DFT results

Crystal & Symmetry & System & Method & Remark & Result & observed \\
\hline
ordered Ga$_{0.375}$Al$_{0.625}$As & Cm, monoclinic & +2.25% [001] uniaxial strain & r2SCAN & - & atomic volume 23.1 A^3/atom & - \\
H4FeO2Br2 & C2/m & spins 90° spiral & LDA & - & net spin moment 0.00 μB/atom & - \\
MgZnSnAl2 & I4mm & - & HSE06 & doubtful: it includes the strain energy of another functional's geometry & formation enthalpy 0.06 eV atom⁻¹ & - \\
Ni2 Pd1 Ta1 & P4/mmm, tetragonal & - & PBEsol & without LO-TO splitting & highest-frequency Γ mode without LO–TO splitting 247 1/cm & - \\
C1 Co4 N1 & Fdd2, orthorhombic & - & PET-OMat-S (machine-learned potential) & - & formation enthalpy 0.04 eV atom⁻¹ & - \\
C4 Ta2 W1 Zr1 & C2/m, monoclinic & - & SevenNet-l3i5 (machine-learned potential) & - & bulk elastic modulus 269 GPa & - \\
NaBaHgSb & F-43m & - & PBEsol & - & average electron effective mass 0.18 mₑ & - \\
Mn1 N3 Sr3 & P6$_{3}$/m, hexagonal & +1% (0001) biaxial strain, out-of-plane dimension fixed & r2SCAN & doubtful & spin polarisation of the electronic states near the Fermi level 64.65 % & - \\
Ru9 Sc1 Y2 & R$\bar{3}$m, rhombohedral & - & SevenNet-0 (machine-learned potential) & - & atomic volume 17.0 A^3/atom & - \\
Al6 As7 B1 & R3m, rhombohedral & +2.25% (0001) biaxial strain, out-of-plane dimension fixed & HSE06 & - & calculated minimum direct band gap 0.941 eV; E(ε) − E(0) 12.74 meV atom⁻¹; half-trace of the in-plane stress tensor (compression negative) 3.963 GPa & - \\
C$_{24}$H$_{16}$N$_{2}$ & P2$_{1}$/c, monoclinic & - & HSE06+D3(BJ) & - & average electron effective mass 3.55 mₑ & - \\
C4H12Br4FeAs & F-43m & +4.5% shear strain between [001] and [110] & MACE-MPA-0+D3(BJ) (machine-learned potential) & - & E(ε) − E(0) 0.608 meV atom⁻¹; stress in shear 0.264 GPa & - \\
Hf1 O10 V2 W1 & P4, tetragonal & pressure: 7.5 GPa & PBEsol & - & median of the optical transition energies 5.497 eV & - \\
C1 N1 Na1 O1 & Cm, monoclinic & - & r²SCAN+rVV10 & - & atomic volume 13.4 A^3/atom & - \\
ordered AgIn$_{0.5}$Al$_{0.5}$S$_{0.5}$Se$_{1.5}$ & P1, triclinic & - & PBEsol & - & atomic volume 24.7 A^3/atom & - \\
Fe4 O5 & Cmcm, orthorhombic & - & HSE06 & not the ground state & calculated band-gap energy 0.00 eV & - \\
Ti5Al2C3 & R-3m & +1% biaxial strain in the (11-20) plane & r2SCAN & - & atomic volume 13.4 A^3/atom & - \\
NiTa2O6 & P-421m & - & r2SCAN & - & net spin moment 0.22 μB/atom & - \\
Al3 Mo4 & Fmmm, orthorhombic & - & BEEF-vdW & doubtful: it includes the strain energy of another functional's geometry & formation enthalpy -0.11 eV atom⁻¹ & - \\
C10H20MgO12 & P-1 & at 1 GPa & r²SCAN+D3(BJ) & without LO-TO splitting & highest-frequency Γ mode without LO–TO splitting 3618 1/cm & - \\
Co1 Mn2 Si3 & Cmmm, orthorhombic & +1.5% [100] uniaxial strain & CHGNet 0.3.0 (machine-learned potential) & - & atomic volume 13.4 A^3/atom & - \\
Cr1 Ir3 La2 P4 & P$\bar{4}$m2, tetragonal & - & LDA+SOC & - & DOS near E$_{F}$ (about ±0.2 eV) 0.438 states/eV per atom; highest spin moment of any atom 2.232 Bohr magnetons; maximum on-site orbital magnetic moment (absolute value) 0.047 Bohr magnetons & - \\
C4 Cl3 Co1 O4 Si1 & R3, rhombohedral & pressure: 4.5 GPa & r²SCAN+D3(BJ) & doubtful & direction-averaged hole mass m$_{h}$ (harmonic mean) 5.437 mₑ & - \\
Ge1 In4 P2 Te1 & I$\bar{4}$2m, tetragonal & - & r2SCAN & - & bulk elastic modulus 54 GPa & - \\
ordered HgSe$_{0.75}$S$_{0.25}$ & Pm, monoclinic & - & r²SCAN+D3(BJ) & doubtful: the cells may differ in a second way, such as a distortion that only some of them made, so their differences needn't come from the stated change & optical reflectivity at a wavelength of 589 nm 30.14 % & - \\
Al2 Ga1 Se3 & C2/m, monoclinic & - & LDA & - & average electron effective mass 0.30 mₑ & - \\
Mo1 N4 Na2 Si1 & I$\bar{4}$, tetragonal & lattice fixed to that of Na$_{2}$GeMoN$_{4}$ & PET-OMat-S (machine-learned potential) & - & c$_{44}$ 65.87 GPa; Poisson's ratio (Voigt–Reuss–Hill average) 0.195; polycrystalline longitudinal sound velocity 6.379 km/s; polycrystalline transverse sound velocity 3.927 km/s; Debye characteristic temperature from elastic data 529.1 K & - \\
Co1 Mn4 Ta5 & P4/mmm, tetragonal & - & PBEsol & - & spin polarisation of the electronic states near the Fermi level 16.54 %; Hill-averaged shear modulus G$_{H}$ 101.7 GPa; VRH Young's modulus 268.7 GPa; c$_{11}$ 449.2 GPa; c$_{12}$ 147.0 GPa; c$_{13}$ 160.9 GPa & - \\
O1 Zr3 & P6$_{3}$22, hexagonal & pressure: 15 GPa & TM & - & DOS near E$_{F}$ (about ±0.2 eV) 0.597 states/eV per atom & - \\
RbLi3S2 & C2/m & - & EV93 & - & average electron effective mass 0.42 mₑ & - \\
Co1 Ni1 Ru2 Si4 Sr4 & P1, triclinic & - & r2SCAN & - & a 8.094 Å; length of lattice vector b 8.096 Å; density 4.482 g/cc; avg. NN distance r$_{NN}$ 2.601 Å; smallest first-neighbour distance of silicon 2.247 Å; longest center-to-vertex distance in the Si coordination polyhedron 2.379 Å & - \\
auric chloride (AuCl$_{3}$) & P2$_{1}$/c, monoclinic & -1.5% [100] uniaxial strain & r²SCAN+D3(BJ) & - & atomic volume 25.7 A^3/atom & unstrained AuCl3 (P21/c): volume = 26.81 Å³/atom (diffraction) \\